DFT results

Calculations on AuTeI (P2_1/c, #14) with PBE+D3(BJ) yield a distance from tellurium to the closest atom in its first coordination shell of 2.666 angstrom and a largest Te–ligand distance in the first coordination shell of 2.700 angstrom.
With DFT-PBEsol, we obtain for PbB2SiO6 (R-3, #148) a conduction-band effective mass of 1.35 m₀.
With PBE+D3(BJ), we obtain for SnSi4C5 (P3m1, #156) (ε_[11-20] = +4.5%, uniaxial) a conduction-band effective mass of 0.44 m₀.
Calculations on Ni2SiAs (Pmn2_1, #31) with MACE-MPA-0 (machine-learned potential) yield a ΔEf of -0.37 eV/atom.
In the lab, unstrained NiFe (alloy, Fm-3m) shows an ordered moment of 2.6 μB (for Fe, neutron diffuse scattering). With optB88-vdW, we obtain for NiFe intermetallic (P-6m2, #187) (sheared by +1.5% between the [1-100] and [0001] axes) a density of states within about 0.2 eV of the Fermi energy of 0.952 states/eV per atom, a mean Fermi speed of 3.098 10⁵ m/s, a spin polarisation near the Fermi level of -52.25 %, a maximum site-projected spin moment of 2.430 Bohr magnetons, a strain energy Es of 0.501 meV/atom and a shear stress σs of 0.958 GPa.
Calculations on niobium vanadium sulfide (Nb3V3S8) (Pm, #6) with MACE-MPA-0 (machine-learned potential) yield a ΔEf of -1.02 eV/atom.
With DFT-PBEsol, we obtain for tantalum niobium nitride (Ta2NbN3) (P-6, #174) a ΔEf of -1.37 eV/atom.
With DFT-PBEsol, we obtain for CoAg2Cu intermetallic (P2/m, #10) a mean Ag-site bond distance (CN = 12) of 2.701 angstrom.
With PET-MAD-S 1.6 (machine-learned potential), we obtain for a 2D sheet of indium gallium aluminum selenide (In2GaAlSe6) (biaxial strain ε∥ = +6%) a strain energy Es of 33.47 meV/atom and a mean normal membrane stress (tension positive) of 1.726 N/m.
Calculations on CuGe3Te4 (Cmmm) (at 2 GPa) with DFT-PBE yield a largest Cu–ligand distance in the first coordination shell of 2.826 angstrom and a ΔV/V0 of -3.409 %.
Calculations on alpha-quartz silicon dioxide with r2SCAN+D4 yield a ΔE (vs. P41212 phase) of -14.41 meV/atom.
Experimentally, SnO2 (P42/mnm) has a shear modulus of 101.8 GPa (cassiterite (rutile structure), 298 K, isotropic average), a Young's modulus of 263 GPa (298 K), a C11 of 261.7 GPa (single crystal), a C12 of 177.2 GPa (single crystal), a C13 of 156 GPa (single crystal, ultrasonic pulse superposition) and a C33 of 449.6 GPa (cassiterite (rutile structure), 298 K). Calculations on rutile stannic oxide (P4_2/mnm, #136) with CHGNet 0.3.0 (machine-learned potential) yield a Voigt–Reuss–Hill shear modulus of 55.15 GPa, a VRH-averaged elastic modulus E of 147.1 GPa, a C11 of 171.3 GPa, a C12 of 132.2 GPa, a C13 of 112.3 GPa and a C33 of 296.1 GPa.
In experiments on BaMnO3 (P63/mmc), the volume is 13.54 Å³/atom (diffraction). Calculations on 2H-barium manganite (P6_3/mmc, #194) with MACE-MPA-0 (machine-learned potential) yield a V/N of 14.4 Å^3/atom.
Calculations on Li6SbAsO8 (P2) with SevenNet-l3i5 (machine-learned potential) yield a lowest ω_opt(Γ) (< 0 if imaginary) of 131.2 cm^-1.
Calculations on indium gallium antimonide (In3GaSb4) (Cm, #8) with MACE-MPA-0 (machine-learned potential) (remark: without LO-TO splitting) yield a highest-frequency Γ mode without LO–TO splitting of 189 cm^-1.
Calculations on Mg3H4O5 (P-3m1) (+1% uniaxial strain along [1-100]) with PBEsol+D3 yield a conduction-band effective mass of 0.42 m₀.
With DFT-PBE, we obtain for zirconium titanium nitride (ZrTi4N5) (I4/mmm, #139) a ΔEf of -1.70 eV/atom.
Calculations on SrCrIn4 intermetallic (Cmcm, #63) with DFT-PBE yield a maximum site-projected spin moment of 3.520 Bohr magnetons.
With PET-OMAD-S+D3(BJ) (machine-learned potential), we obtain for HgIn2S4 (mercury indium sulfide) (P-42m, #111) a Voigt–Reuss–Hill shear modulus of 17.82 GPa, a VRH-averaged elastic modulus E of 46.24 GPa, a C11 of 53.79 GPa, a C12 of 38.57 GPa, a C13 of 28.48 GPa and a C33 of 47.34 GPa.
Calculations on W3Ge2Si4 (Cm, #8) with LAK (remark: doubtful) yield a density of states within about 0.2 eV of the Fermi energy of 0.073 states/eV per atom.
With PET-OMat-S (machine-learned potential), we obtain for Ta2As3P (Cm, #8) (ε_[001] = +1%, uniaxial) a V/N of 18.0 Å^3/atom.
Calculations on lithium strontium gallium telluride (Li3SrGaTe4) (P-43m, #215) with PW91 yield a lowest ω_opt(Γ) (< 0 if imaginary) of 44.99 cm^-1.
With DFT-PBEsol, we obtain for La2PtSi6 (Amm2) (-1.6% biaxial strain in the (001) plane) a density of states within about 0.2 eV of the Fermi energy of 0.356 states/eV per atom, a strain energy Es of 5.773 meV/atom and a half-trace of the in-plane stress tensor (compression negative) of -2.939 GPa.
Calculations on Ba2LaCu3O7 (Pmmm) (-3% biaxial strain in the (001) plane) with DFT-r2SCAN (remark: doubtful) yield a strain energy Es of 24.23 meV/atom.
Calculations on TaNbRu5Pt intermetallic (Pmm2, #25) ((001)-plane biaxial strain: -2%) with MACE-MPA-0 (machine-learned potential) yield a V/N of 14.9 Å^3/atom.
In experiments on TiO2 (I41/amd), the band gap is 3.2 eV (anatase). Calculations on anatase titania with HSEsol yield a computed VBM–CBM gap of 3.54 eV.
Calculations on HfCl3 (hafnium trichloride) (P6_3/mcm, #193) (at p = 1.5 GPa) with revTPSS (remark: doubtful) yield a density of states within about 0.2 eV of the Fermi energy of 0.348 states/eV per atom.
With PBE+U, we obtain for AgCoAsO4 (P2_1/c, #14) a maximum site-projected spin moment of 2.710 Bohr magnetons.
Calculations on Ga2CCl2 (P-3m1, #164) with DFT (LDA) yield a V/N of 15.3 Å^3/atom.
Calculations on niobium molybdenum nitride (NbMoN2) (P-6m2, #187) (at p = 5 GPa) with DFT-PBEsol yield an a-axis length of 2.877 angstrom, a c of 5.651 angstrom, a mass density of 8.889 g/cm³, a mean nearest-neighbour (NN) spacing of 2.172 angstrom, a distance from niobium to the closest atom in its first coordination shell of 2.199 angstrom and a largest Nb–ligand distance in the first coordination shell of 2.199 angstrom.
With rev-vdW-DF2, we obtain for Ge2BiGaS5 (P3m1, #156) a ΔEf of -0.44 eV/atom.
Calculations on SnGeSeTe (Pmn21) (-1.5% biaxial strain in the (010) plane) with rev-vdW-DF2 yield an a-axis length of 4.139 angstrom, a lattice parameter b of 11.92 angstrom, a c of 4.404 angstrom, a mass density of 6.080 g/cm³, a mean nearest-neighbour (NN) spacing of 2.764 angstrom and a distance from tin to the closest atom in its first coordination shell of 2.759 angstrom.